Within MACE-MPA-0 (machine-learned potential), monoclinic Bi₂Sb₂Se₃Te₃ (C2/m, monoclinic) is found to have a V/N of 32.8 Å³/atom.
monoclinic TaWMoP₃ (Pm, monoclinic) was studied in SevenNet-l3i5 (machine-learned potential), where its V/N equals 15.1 Å³/atom.
Within DFT (PBE), Y2Zr2O7 (Fd-3m) is found to have a V/N of 13.3 Å³/atom.
Within DFT-LDA, ScAlN2 (P-6m2) is found to have a V/N of 11.4 Å³/atom.
tetragonal TlInSe₂ (thallium indium selenide) (I4/mcm, tetragonal) was studied in PET-MAD-S 1.6 (machine-learned potential), where its V/N equals 28.9 Å³/atom. When it is measured, the volume is 27.77 Å³/atom (diffraction).
Within r2SCAN meta-GGA, triclinic TaNbW₂Si₈ (P1̄, triclinic) is found to have a V/N of 14.0 Å³/atom.
Within DFT (PBE), tetragonal CuZnAl₄ (I422, tetragonal) is found to have a V/N of 15.7 Å³/atom.
cubic antiperovskite Ca₃GeO (Pm3̄m, cubic) was studied in DFT (PBE), where its V/N equals 21.2 Å³/atom. In experiments on it, the volume is 21.14 Å³/atom (diffraction).
monoclinic Hf₂TiSnS₄Se₄ (Cm, monoclinic) was studied in PBE+D3(BJ), where its V/N equals 22.7 Å³/atom.
sulvanite-type copper vanadium selenide was studied in PET-MAD-S 1.6 (machine-learned potential), where its V/N equals 22.0 Å³/atom.
Within DFT (PBEsol), In3PAsSb (P3m1) is found to have a V/N of 29.1 Å³/atom.
Within DFT (PBEsol), monoclinic GeCSi₆ (Cm, monoclinic) is found to have a V/N of 17.9 Å³/atom.
w-indium mononitride was studied in RPBE, where its V/N equals 16.3 Å³/atom. As measured, it has a volume of 15.39 Å³/atom (diffraction).
Within DFT (PBEsol), monoclinic GeSi₂O₆ (C2, monoclinic) is found to have a V/N of 13.0 Å³/atom.
Within MACE-MPA-0 (machine-learned potential), monoclinic ZrTa₃C₄ (P2₁/m, monoclinic) is found to have a V/N of 11.6 Å³/atom.
Ta2Fe2BiSb (P-4m2) was studied in rSCAN, where its V/N equals 17.8 Å³/atom.
monoclinic InGa₅P₃SbAs₂ (Pm, monoclinic) was studied in PW91, where its V/N equals 24.2 Å³/atom.
Within SevenNet-l3i5 (machine-learned potential), monoclinic Al₂TaNbO₈ (Cm, monoclinic) is found to have a V/N of 12.4 Å³/atom.
Within PET-MAD-S 1.6 (machine-learned potential), cubic antiperovskite Na₃OCl is found to have a V/N of 17.7 Å³/atom. When it is measured, the volume is 18.18 Å³/atom (diffraction).
B2 nickel monoaluminide (Pm3̄m, cubic) was studied in EAM (force field), where its V/N equals 13.3 Å³/atom. Measurements on NiAl (Pm-3m) find a volume of 11.96 Å³/atom (diffraction).
Within rev-vdW-DF2, orthorhombic PAsO₄ (Pnma, orthorhombic) is found to have a V/N of 12.5 Å³/atom. Experiment gives it a volume of 12.71 Å³/atom (diffraction).
monoclinic Ir₄Ni₄Ge₃Si₅ (Pm, monoclinic) was studied in DFT (PBEsol), where its V/N equals 13.6 Å³/atom.
monoclinic MgZnI₄ (P2/m, monoclinic) was studied in r²SCAN+D3(BJ), where its V/N equals 33.1 Å³/atom.
HfZrSi2O8 (I-4m2) was studied in DFT-LDA, where its V/N equals 10.6 Å³/atom.